formula & symmetry & system & method & heat of formation [eV per atom] & experimental value \\
\hline
LaGaGeI & #164 & - & r²SCAN+D4 & -1.0 & - \\
ThPd2Ge2 & #139 & - & r2SCAN meta-GGA & -0.8 & - \\
Ta3SbS6 & #8 & - & r2SCAN meta-GGA & -1.0 & - \\
MoRe2Tc3 & #189 & - & r2SCAN meta-GGA & 0.1 & - \\
LiPt3BeZn & P4mm & - & r2SCAN meta-GGA & -0.7 & - \\
fluorite-type RaF2 & - & - & r2SCAN meta-GGA & -4.1 & - \\
NbReSe4 & #51 & - & optB86b-vdW & -0.7 & - \\
SrLa4Ti4O15 & P321 & - & r2SCAN meta-GGA & -3.6 & - \\
NaRuO2 & #12 & - & r2SCAN meta-GGA & -1.3 & - \\
Zr4CN3 & #123 & no spin & r2SCAN meta-GGA & -1.7 & - \\
PbAcCuS3 & #63 & - & r2SCAN meta-GGA & -1.3 & - \\
BiTaO4 & #15 & - & r2SCAN meta-GGA & -2.4 & - \\
Na2MgHgSb2 & #115 & - & r2SCAN meta-GGA & -0.4 & - \\
Na3LuTiO5 & #5 & - & HSE06 hybrid DFT & -2.6 & - \\
NaNb2O4Br3 & #35 & - & r²SCAN+rVV10 & -2.2 & - \\
Mg2ZnTeO6 & Ibca & - & r2SCAN meta-GGA & -2.0 & - \\
CaAs2 & #139 & - & r²SCAN+rVV10 & -0.8 & - \\
BeAl3 & #221 & - & r2SCAN meta-GGA & 0.2 & - \\
ThNiH3 & Pm-3m & - & r2SCAN meta-GGA & -0.3 & - \\
LuTiTaO6 & P3 & - & HSE06 hybrid DFT & -3.3 & - \\
Cu2As3P & #2 & - & r2SCAN meta-GGA & 0.0 & - \\
Sr3NbSb3O & #62 & - & r2SCAN meta-GGA & -1.4 & - \\
LiNiZrN2 & #156 & no spin & r2SCAN meta-GGA & -0.9 & - \\
InSe & R-3m & - & r²SCAN+rVV10 & -0.7 & InSe (R3m): formation enthalpy -118 kJ/mol (at 298 K) \\